crystal & space group & theory & average volume per atom [A^3/atom] & experiment \\
\hline
Ni4GeSi3 & P21/m & revTPSS & 12.0 & - \\
SiSeS & P2_1/c, #14 & optB86b-vdW & 24.9 & - \\
CuGaTeSe & I212121 & r2SCAN+rVV10 & 24.2 & - \\
Na4Ni5O10 & P-1, #2 & r2SCAN+U & 10.2 & - \\
Ta3SiC & Cmcm, #63 & r²SCAN & 14.2 & - \\
Ba8LaRh7F40 & P-1, #2 & r²SCAN & 15.8 & - \\
Nd3B2N4 & Immm & r²SCAN & 13.4 & - \\
anti-K2NiF4-type Sr4Sb2O & - & r2SCAN+rVV10 & 30.3 & - \\
wolframite indium niobate & - & HSEsol & 11.8 & volume 11.96 Å³/atom (diffraction) \\
CaLaScSi2 & P4/mbm & r²SCAN & 24.8 & - \\
Sr2CoNbO6 & Fm-3m, #225 & HSE06 & 11.6 & - \\
Y11ScIn12S36 & Pm & HSE06+D3 & 25.9 & - \\
Al2Se2S & Cc & r2SCAN+rVV10 & 23.8 & - \\
Ag2HgSnSe2S2 & P1 & r2SCAN+rVV10 & 25.5 & - \\
NpNbO4 & C2/c, #15 & r²SCAN & 13.3 & - \\
Mo31SiS64 & P-6m2 & r2SCAN+rVV10 & 18.1 & - \\
Mg6GeO8 & Fm-3m, #225 & r²SCAN & 9.8 & - \\
Ca9Sn3O2 & P-3m1 & r2SCAN+rVV10 & 24.6 & - \\
LaSbS & Pnma, #62 & r²SCAN & 26.6 & - \\
ZnSiAsP & I212121 & r2SCAN+rVV10 & 19.9 & - \\
Zr3BiN & Pm-3m, #221 & r²SCAN & 18.9 & - \\
scheelite-type YAsO4 & I41/a & r²SCAN & 11.7 & YAsO4 (I41/amd): volume 12.40 Å³/atom (diffraction) \\
LuAl7Ta16O48 & Fmmm, #69 & r²SCAN & 10.9 & - \\
Ti15VN8 & Imm2, #44 & r²SCAN & 12.2 & - \\
Rb2HgSe2 & Ibam, #72 & r2SCAN+rVV10 & 34.8 & - \\
ErFe6Al6 & Immm & r²SCAN & 14.0 & - \\
boron monoselenide (BSe) & C2/m, #12 & HSE06+D3 & 15.8 & - \\
NiV15Si8O56 & R3, #146 & r²SCAN & 13.5 & - \\
BiSc7In8Se16 & C2/m, #12 & r²SCAN & 26.0 & - \\
Sr8Pd23MoO32 & I-4m2, #119 & r²SCAN & 12.6 & - \\
Hf8Sn7O28(CO4) & Fmmm, #69 & r2SCANh & 12.0 & - \\
Hf5Al3 & P6_3/mcm, #193 & r²SCAN & 20.1 & - \\